Calculations on cubic intermetallic LiZrPt2 in #225 (6 GPa) with DFT (PBEsol) yield a D(E) averaged from about 0.2 eV below to about 0.2 eV above E_F of 0.463 states/eV per atom and a mean magnitude of the group velocity on the Fermi surface of 7.611 10⁵ m/s. Calculations on hexagonal hafnium zirconium nitride HfZr5N6 in #187 ((10-10) plane strained biaxially by +3.6%, remaining dimensions unchanged) with r2SCAN meta-GGA yield a ⟨d_NN⟩ of 2.301 Å, a shortest Hf nearest-neighbour distance of 2.277 Å and a distance from Hf to its farthest first-shell neighbor of 2.340 Å. With rev-vdW-DF2, we obtain for WMoS2Te2 in Cm a m_e* of 0.55 m0. Measurements on Co (Fm-3m) find a C12 of 160 GPa (298 K), a C44 of 92 GPa (298 K) and a Poisson's ratio of 0.337 (β (fcc), 298 K). Measurements on Co (P63/mmc) find a transverse speed of sound of 3000 m/s. Measurements on Co (cubic close-packed (fcc), nanocrystalline, Fm-3m) find an ordered moment of 1.8 μB (film, 21.6 nm, for Co, 300 K, SQUID magnetometry). Measurements on Co (hcp, P63/mmc) find a longitudinal speed of sound of 5798 m/s, or 5.798 km/s (polycrystal). Calculations on Co in Fm-3m with r2SCAN meta-GGA yield an elastic tensor component C12 of 173.2 GPa, an elastic tensor component C44 of 164.1 GPa, a highest spin moment of any atom of 1.941 Bohr magnetons, a Poisson's ratio ν_H in the Hill approximation of 0.284, a polycrystalline longitudinal elastic wave velocity v_l of 6.228 km/s and an aggregate shear-wave velocity V_S of 3.420 km/s. As measured, BaTiO3 (P4mm) has an electron mass of 6.5 m_e (n-type). With r2SCAN meta-GGA, we obtain for cubic barium metatitanate (ε = +2% along [111], all other strain components zero) a m_e* of 0.64 m0. With GFN1-xTB (tight binding), we obtain for GeSi5 in I-4m2 (at 1 GPa) a volume of 22.1 A^3/atom. Calculations on cubic Pb4SeS3 in #221 with MACE-MPA-0 (machine-learned potential) (remark: without LO-TO splitting) yield a highest Γ-point phonon frequency of 100 1/cm. Calculations on orthorhombic vanadium ruthenium boride VRuB in #51 with DFT (PBE) yield a highest spin moment of any atom of 0.000 Bohr magnetons. Calculations on monoclinic indium gallium aluminum oxide InGa2AlO6 in #8 with DFT (PBEsol) (remark: doubtful: it includes the strain energy of another functional's geometry) yield a ΔH_f of -2.05 eV atom⁻¹. With DFT (PBEsol), we obtain for tetragonal yttrium molybdenum nitride YMo4N5 in #123 (-3% strain applied along the [001] axis) a cell length a of 7.411 Å, a lattice parameter c of 3.175 Å, a crystallographic density D_x of 5.168 g/cm3, a ⟨d_NN⟩ of 1.924 Å, a shortest Mo nearest-neighbour distance of 1.875 Å and a distance from Mo to its farthest first-shell neighbor of 1.941 Å. With PET-OMAD-S (machine-learned potential), we obtain for MgZnO2 in P-4m2 an elastic tensor component C44 of 65.12 GPa, a Poisson's ratio ν_H in the Hill approximation of 0.353, a polycrystalline longitudinal elastic wave velocity v_l of 6.588 km/s, an aggregate shear-wave velocity V_S of 3.138 km/s and a θ_D^el of 460.7 K. With LAK, we obtain for tetragonal Hf2SnSiO8 in #119 (biaxially strained by -3% in the (001) plane) a volume of 11.6 A^3/atom.